First-principles data

With DFT-HSE06, we obtain for PtAl5 [I4/mcm] a calculated band gap Eg of 0.00 eV.

Calculations on Mg2SO [Cmmm] with DFT-PBEsol yield a ⟨ε∞⟩ of 3.763 and a polarization-averaged long-wavelength refractive index of 1.940.

Calculations on AgTiF6 [P-1] with DFT-HSE06 (remark: without LO-TO splitting) yield a top zone-centre optical mode of 657 cm⁻¹.

Calculations on cubic perovskite HgCsF3 (-2.4% biaxial strain in the (111) plane) with PET-OMat-S (machine-learned potential) yield a volume per atom of 20.0 A^3/atom. As measured, unstrained HgCsF3 (Pm-3m) has a volume of 19.09 Å³/atom (diffraction).